DFT results

At the BEEF-vdW level, Mn3Co4Ge in Fmmm shows a calculated band gap E$_g$ of 0.0 eV.
At the r2SCAN level, Y$_4$AuZn in P4/mmm (+2.4% biaxial strain in the (001) plane) shows a calculated band gap E$_g$ of 0.0 eV.
At the r2SCAN level, Nb$_2$Ni$_2$Zn$_3$ in C2/m shows a calculated band gap E$_g$ of 0.0 eV.
At the rVV10 level, VSn$_2$S$_4$Se$_2$ in C2/m (on the lattice of TaSn2S4Se2) shows a calculated band gap E$_g$ of 0.0 eV.
According to HSE06, In$_6$GaSb$_7$ in R3 has a calculated band gap E$_g$ of 0.3 eV.
According to HSE06+D3(BJ), AsS in P6$_3$/mmc has a calculated band gap E$_g$ of 0.0 eV. Measurements on AsS (P21/c) find a band gap of 2.4 eV (single crystal, photoconductivity threshold).
According to HSE06, Hf2SiGeO8 in Cmmm has a calculated band gap E$_g$ of 3.4 eV.
At the HSE06 level, CrMoP2 in P-3m1 shows a calculated band gap E$_g$ of 0.0 eV.
At the HSEsol level, CrMnSb$_2$O$_8$ in Cmmm (+2.25% shear strain between [010] and [100]) shows a calculated band gap E$_g$ of 1.9 eV.
At the r2SCAN level, FeCoPd$_4$Ni$_5$ in Cm (-3% biaxial strain in the (001) plane) shows a calculated band gap E$_g$ of 0.0 eV.
At the HSE06 level, SrAg$_2$SnS$_4$ in I222 (-0.8% uniaxial strain along [010]) shows a calculated band gap E$_g$ of 1.2 eV.
At the PBEsol level, V2NbGa2 in P4/mbm (-0.8% uniaxial strain along [110]) shows a calculated band gap E$_g$ of 0.0 eV.
At the LAK level, AlB4N5 in I-4m2 (-1.5% biaxial strain in the (100) plane, other dimensions held) shows a calculated band gap E$_g$ of 4.3 eV.
According to LDA, Cd3STe2 in Imm2 has a calculated band gap E$_g$ of 0.3 eV.
At the HSEsol level, C$_3$H$_6$N$_8$ in P$\bar{1}$ (at 0.5 GPa) shows a calculated band gap E$_g$ of 5.2 eV.
According to HISS, Ru5Rh3 in Im-3m (on the lattice of Ru5Co3) has a calculated band gap E$_g$ of 0.0 eV.
According to PBEsol, PbTiAs$_2$O$_8$ in P$\bar{3}$ has a calculated band gap E$_g$ of 2.6 eV.
At the HSE06 level, Si$_7$C in Pm (at 10 GPa) shows a calculated band gap E$_g$ of 0.0 eV.
According to mTASK, Ba$_2$Ga$_2$O$_5$ in Ima2 (on the lattice of Ba2In2O5) has a calculated band gap E$_g$ of 1.9 eV.
At the HSE06+D3 level, GeF4 in I-43m shows a calculated band gap E$_g$ of 8.2 eV.
According to r2SCAN, MnCd$_2$Bi$_3$S$_6$ in C2/m (on the lattice of MnCo2Bi3S6) has a calculated band gap E$_g$ of 0.0 eV.
At the HSE06 level, Pd$_2$AuCuSn$_4$ in P$\bar{3}$m1 shows a calculated band gap E$_g$ of 0.0 eV.
At the rMS-RPBEl level, Ba2BiPO6 in Fm-3m shows a calculated band gap E$_g$ of 2.6 eV.
At the HSE06+D3 level, BiAsSe$_3$ in R3m shows a calculated band gap E$_g$ of 0.9 eV.
According to HSE06, zinc-blende CoN (-2% biaxial strain in the (110) plane) has a calculated band gap E$_g$ of 0.0 eV.
At the DD-RSH-CAM level, AsFBr$_2$ in Cm shows a calculated band gap E$_g$ of 4.8 eV.
At the mBEEF level, HfZr2Pt4Bi4 in I-42m (+3.38% shear strain between [100] and [001]) shows a calculated band gap E$_g$ of 0.4 eV.
At the r2SCAN level, TaIr$_2$Al$_3$ in P4/mmm shows a calculated band gap E$_g$ of 0.0 eV.
According to HSE06, MgCdHg$_2$Se$_4$ in Pmm2 has a calculated band gap E$_g$ of 1.1 eV.
At the mBJ level, Pb$_3$CdSe$_4$ in I4/mmm (at 4 GPa) shows a calculated band gap E$_g$ of 0.4 eV.
At the B3LYP level, SbNS$_2$F$_6$ in C2/m (at 4 GPa) shows a calculated band gap E$_g$ of 3.7 eV.
At the PBEsol level, Ta$_3$IrNi$_3$Si$_5$ in R3m shows a calculated band gap E$_g$ of 0.0 eV.